CoZnTe2 [R3m]
functional: DFT (PBEsol)
atomic volume: 25.1 Å³ per atom

BaMgSe2 [R-3m], at 2 GPa
functional: PBE+D4
atomic volume: 26.4 Å³ per atom

Ge2Cd2SeTe3 [Pmmm, No. 47]
functional: DFT-LDA
atomic volume: 25.0 Å³ per atom

Cu2GaAlO4 [C2/m, No. 12]
functional: DFT (PBE)
atomic volume: 10.9 Å³ per atom

ZrBeSi [P63/mmc], -1.5% biaxial strain in the (10-10) plane
functional: DFT (PBEsol)
atomic volume: 13.9 Å³ per atom

CsCuSnN2 [P-4m2, No. 115]
functional: PET-OMat-S (machine-learned potential)
atomic volume: 21.1 Å³ per atom

2H-SiC [P63mc], +0.5% uniaxial strain along [0001]
functional: MACE-MPA-0+D3(BJ) (machine-learned potential)
atomic volume: 10.4 Å³ per atom
measured: unstrained SiC (P63mc): volume 10.34 Å³/atom (diffraction)

Ga2SeS [P-6m2, No. 187], under 2 GPa
functional: DFT-LDA
atomic volume: 20.9 Å³ per atom

PtNiGeSi [P21/m, No. 11], ε_[010] = +1.5%, uniaxial
functional: AM05
atomic volume: 14.1 Å³ per atom

PbZnSSe [P3m1, No. 156], ε_[0001] = -1.5%, uniaxial
functional: rev-vdW-DF2
atomic volume: 24.1 Å³ per atom

MgCuPBr [P4/mmm, No. 123]
functional: PET-OMat-S (machine-learned potential)
atomic volume: 18.7 Å³ per atom

sodium lutetium sulfide [R-3m, No. 166], ε_[1-100] = +4.5%, uniaxial
functional: DFT (r2SCAN)
atomic volume: 22.1 Å³ per atom
measured: unstrained NaLuS2 (R-3m): volume 21.49 Å³/atom (293 K, diffraction)

CdMn2ZnTe4 [R3m], +0.8% uniaxial strain along [11-20]
functional: DFT (PBE)
atomic volume: 32.5 Å³ per atom

In3GaN4 [R3m, No. 160]
functional: DFT (PBEsol)
atomic volume: 14.5 Å³ per atom

ZrTe2 [Cmce]
functional: PBE+D3(BJ)
atomic volume: 29.5 Å³ per atom

Sc2GaAlN4 [Imm2], +0.5% uniaxial strain along [010]
functional: MACE-MPA-0+D3(BJ) (machine-learned potential)
atomic volume: 10.2 Å³ per atom

Na2CoPbO4 [C2/m, No. 12]
functional: PET-OMat-S (machine-learned potential)
atomic volume: 12.5 Å³ per atom

HfNbVSi6 [P2, No. 3]
functional: rev-vdW-DF2
atomic volume: 14.6 Å³ per atom

cadmium selenide [Fm-3m, No. 225]
functional: LAK
atomic volume: 24.4 Å³ per atom
measured: CdSe (P63mc): volume 28.05 Å³/atom (diffraction)

trigonal Te [P3221]
functional: DFT (PBEsol)
atomic volume: 32.0 Å³ per atom
measured: volume 34.00 Å³/atom (diffraction)

CdMnS2 [Cm, No. 8], ε_[010] = -2.4%, uniaxial
functional: DFT (PBEsol)
atomic volume: 22.2 Å³ per atom

TiAlO3 [R-3]
functional: DFT (PBEsol)
atomic volume: 9.5 Å³ per atom

Sn5GeSi4 [R3m, No. 160], (11-20) biaxial strain, ε = +2%
functional: DFT (PBEsol)
atomic volume: 27.7 Å³ per atom

TiNbB4 [P6/mmm, No. 191]
functional: DFT (r2SCAN)
atomic volume: 8.9 Å³ per atom

Nb3AsP2 [C2, No. 5], (001) biaxial strain, ε = +0.8%
functional: DFT (r2SCAN)
atomic volume: 16.7 Å³ per atom

4H-barium ruthenate [P63/mmc, No. 194], (0001) biaxial strain, ε = +3%
functional: CHGNet 0.3.0 (machine-learned potential)
atomic volume: 14.5 Å³ per atom
measured: unstrained BaRuO3 (R-3m): volume 13.78 Å³/atom (diffraction)

rocksalt potassium chloride
functional: DFT (PBE)
atomic volume: 32.5 Å³ per atom
measured: volume 31.15 Å³/atom (diffraction)

MnFe2Pt2Ni7 [Pmm2, No. 25]
functional: PET-OMat-S (machine-learned potential)
atomic volume: 12.0 Å³ per atom

Tb4NiSb [P4/mcc]
functional: DFT (PBE)
atomic volume: 26.9 Å³ per atom

ScAl3N4 [Pm-3m, No. 221], ε_[110] = +3%, uniaxial
functional: PET-MAD-S 1.6 (machine-learned potential)
atomic volume: 9.3 Å³ per atom

Li8HfO6 [R-3, No. 148], (0001) biaxial strain, ε = +0.8%
functional: MACE-MPA-0 (machine-learned potential)
atomic volume: 9.2 Å³ per atom

KLaZr2O6 [P4/mmm, No. 123]
functional: MACE-MPA-0 (machine-learned potential)
atomic volume: 14.5 Å³ per atom